formula & symmetry & functional & remark & V/N [Å³/atom] & observed \\
\hline
NiH & Fm-3m & MACE-MPA-0 (machine-learned potential) & - & 6 & - \\
AgAlSSe & Cc & PET-OMAD-S+D3(BJ) (machine-learned potential) & - & 21 & - \\
YAl3N4 & Cmmm & PBEsol & - & 10 & - \\
ordered In2.5Al0.5NSb2 & Pm & PET-OMAD-S (machine-learned potential) & - & 26 & - \\
ordered BaSe0.25S0.75 & Pm-3m & PET-OMat-S (machine-learned potential) & - & 35 & - \\
zinc-blende Sn0.5Ge0.5 & - & PBEsol & - & 28 & - \\
ordered SnPb3Se2.5TeS0.5 & Pm & PBEsol & - & 29 & - \\
ordered Ba0.5Sr0.5Hf0.5Ti0.5O3 & Pmmm & r2SCAN & - & 13 & - \\
K4AgAuSb2 & C2/m & PET-MAD-S 1.6 (machine-learned potential) & - & 34 & - \\
MgZnAsCl & P3m1 & PBE+D3(BJ) & - & 24 & - \\
B1 yttrium nitride & - & PBE & - & 15 & volume = 14.50 Å³/atom (diffraction) \\
ordered Sn0.25Ge0.75 & Cm & PBE & - & 27 & - \\
ordered Zn0.75Hg0.25S0.5Te0.5 & P3m1 & Stillinger-Weber (force field) & - & 25 & - \\
ordered Zr0.5Ti0.5PtSi & Pmn21 & PET-OMat-S (machine-learned potential) & - & 16 & - \\
ordered Si0.25Ge0.75O2 & C2 & PET-OMat-S (machine-learned potential) & - & 16 & - \\
AlGaS3 & R3c & PBEsol & - & 18 & - \\
ordered Sn0.75Si0.25 & P-4m2 & PBE & - & 32 & - \\
Ga2AsN & P-4m2 & PBE & - & 17 & - \\
ordered Hf0.5Zr0.5O2 & Pban & PET-OMAD-S (machine-learned potential) & - & 11 & - \\
In2GaTe4 & P3m1 & LDA & - & 32 & - \\
ordered Hf0.5Ti0.5S2 & Cmmm & PBEsol & - & 21 & - \\
NbWSi4 & C2/m & PBE & - & 14 & - \\
ordered CdTe0.25Se0.5S0.25 & P-42m & PBEsol & - & 28 & - \\
Ni3Sn & P63/mmc & PBEsol & - & 12 & volume = 12.89 Å³/atom (diffraction) \\
FeB-type hafnium monosilicide & - & PBEsol & - & 17 & volume = 16.97 Å³/atom (diffraction) \\
ordered YScAl0.5In0.5N3 & P2/m & PBEsol & - & 12 & - \\
IrCo & R-3m & PBE & not the ground state & 13 & - \\
indium phosphide (InP) & - & LDA & - & 25 & volume = 25.41 Å³/atom (diffraction) \\
Co3Al4 & C2/m & PBEsol & - & 14 & - \\
ZrTiV2Co4Si4 & Pm & MACE-MPA-0 (machine-learned potential) & - & 13 & - \\
otavite (CdCO3) & R-3c & PBE & - & 12 & volume = 11.39 Å³/atom (diffraction) \\
HfTi2N3 & Immm & PBEsol & - & 10 & - \\